BeZn3S2Se2 [Pm]
functional: HSE06+BSE
n(589 nm) with excitonic effects: 2.644

CoNi3 [R-3m], +2.4% biaxial strain in the (0001) plane, other dimensions held
functional: r2SCAN+rVV10
mean density of states in a window of roughly ±0.2 eV centred on E_F: 1.142 states/eV per atom
avg. Fermi velocity v_F: 3.249 10⁵ m/s
spin polarization near the Fermi level: -75.23 %
largest on-site spin moment: 1.979 μ_B
energy relative to the unstrained structure: 20.53 meV per atom
mean in-plane normal stress in the tension-positive convention: 11.88 GPa
expt.: unstrained CoNi3 (Fm-3m): ordered moment = 1.9 μB (for Co, neutron diffraction)

zirconium orthogermanate [Cmmm, no. 65], +0.75% (001) biaxial strain
functional: HSE06
computed band gap: 3.10 eV

Rb3ClBr2 [P-3m1, no. 164]
functional: LDA
elastic stiffness constant C13: 18.36 GPa
elastic stiffness constant C33: 26.91 GPa
elastic stiffness constant C44: 17.36 GPa
ν (Hill average): 0.314
polycrystalline P-wave velocity: 3.073 km s⁻¹
v_t (polycrystal): 1.602 km s⁻¹

MgBe3O4 [P63mc, no. 186]
functional: mBEEF
V/N: 8.0 Å3/atom

NaFePb2O6 [R3]
functional: HSE06
computed band gap: 1.00 eV

Ga3PAsSb [P3m1]
functional: r²SCAN
ΔE_f: -0.34 eV atom⁻¹

MgIr2Sn2 [P-3m1, no. 164], -1.5% (11-20) biaxial strain
functional: r²SCAN
lowest optical phonon frequency at Γ (imaginary shown as negative): 75.11 1/cm

LiLu2TaO6 [P21/c, no. 14]
functional: DD-r2SCANH
computed minimum direct energy gap: 6.973 eV

copper aluminum selenide [P42/m, no. 84]
functional: rev-vdW-DF2
remark: doubtful: it includes the strain energy of another functional's geometry
ΔE_f: -0.51 eV atom⁻¹

Sc2RuNi [P4/mmm, no. 123]
functional: PBEsol
remark: without LO-TO splitting
highest-frequency Γ mode without LO–TO splitting: 330 1/cm

ordered Na0.5Li0.5InSe2 [I-4, no. 82]
functional: PET-OMAD-S+D3(BJ) (machine-learned potential)
remark: without LO-TO splitting
highest-frequency Γ mode without LO–TO splitting: 335 1/cm

ScCu4Cd [F-43m, no. 216], +2.4% (110) biaxial strain
functional: PET-MAD-S 1.6 (machine-learned potential)
remark: without LO-TO splitting
highest-frequency Γ mode without LO–TO splitting: 292 1/cm

trirutile MgBi2O6, +3% strain along [001], no Poisson relaxation
functional: N12
lowest optical phonon frequency at Γ (imaginary shown as negative): 53.07 1/cm

Cu2CdSnSe2S2 [Fmm2, no. 42]
functional: BLYP
V/N: 25.6 Å3/atom

InAuSb2 [Cmmm, no. 65]
functional: PBEsol+D3
computed band gap: 0.00 eV

zinc aluminate [Cmcm, no. 63]
functional: HSE06
ΔE_f: -2.58 eV atom⁻¹
expt.: ZnAl2O4 (cubic, Fd-3m): formation enthalpy = -2067 kJ/mol

La4Pt [P2/m]
functional: HSE06
mean density of states in a window of roughly ±0.2 eV centred on E_F: 1.001 states/eV per atom

Mg3Ca [Pm-3m]
functional: r²SCAN
remark: doubtful
avg. Fermi velocity v_F: 7.988 10⁵ m/s

MgZn2Hg3S5Se [Cm]
functional: PET-OMAD-S (machine-learned potential)
G_VRH: 19.05 GPa
VRH Young's modulus: 51.80 GPa
highest zone-center phonon frequency of the computed cell: 350.3 1/cm
mixing energy relative to MgZn5S5Se and MgHg5S5Se in the Cm structure: 6.892 meV per atom
ν (Hill average): 0.360
polycrystalline P-wave velocity: 3.822 km s⁻¹

Pb3Sn3S2Se4 [P-3m1], +0.75% uniaxial strain along [1-100]
functional: r²SCAN
remark: without LO-TO splitting
highest-frequency Γ mode without LO–TO splitting: 227 1/cm

NbCu3 [P4/mmm]
functional: SG4
remark: without LO-TO splitting
highest-frequency Γ mode without LO–TO splitting: 256 1/cm

cobalt diarsenide [P21/c, no. 14], -0.5% strain applied along the [010] axis
functional: r²SCAN
unit-cell parameter a: 5.891 angstrom
cell parameter along the b axis: 5.817 angstrom
lattice parameter c: 5.943 angstrom
mass density: 7.563 g/cc
mean nearest-neighbor separation: 2.323 angstrom
shortest Co–X distance (X in the first shell): 2.299 angstrom
expt.: CoAs2 (P21/c): a = 5.911, b = 5.868, c = 5.959 Å (powder, on the paper's own axes); unstrained CoAs2 (P21/c): density = 7.2 g/cm³

TiSO [P21212, no. 18]
functional: rVV10
V/N: 14.4 Å3/atom

MgO2 [Pa-3], -1.5% biaxial strain in the (001) plane, other dimensions held
functional: MACE-MPA-0 (machine-learned potential)
energy relative to the unstrained structure: 3.798 meV per atom
mean in-plane normal stress in the tension-positive convention: -4.221 GPa

BaSrPtBr [P21/m, no. 11]
functional: r2SCAN+SOC
ΔE_f: -1.45 eV atom⁻¹

NbVF6 [I4/mmm, no. 139]
functional: PBEsol
bulk modulus B: 98 GPa

Ni5AuPd2 [Cmmm]
functional: PET-OMat-S (machine-learned potential)
V/N: 12.9 Å3/atom

ordered Si0.5Ge0.5O2 [P1, no. 1]
functional: r2SCAN+D3(BJ)-ATM
remark: doubtful: it includes the strain energy of another functional's geometry
ΔE_f: -2.39 eV atom⁻¹

NiAuIn [Imma, no. 74]
functional: OFR2
ΔE_f: -0.17 eV atom⁻¹

K2SnWO6 [Fm-3m, no. 225]
functional: PBEsol
remark: without LO-TO splitting
highest-frequency Γ mode without LO–TO splitting: 887 1/cm

Sc3ZnAl2 [P4/mmm, no. 123], -1.5% (110) biaxial strain
functional: rSCAN
mean density of states in a window of roughly ±0.2 eV centred on E_F: 0.496 states/eV per atom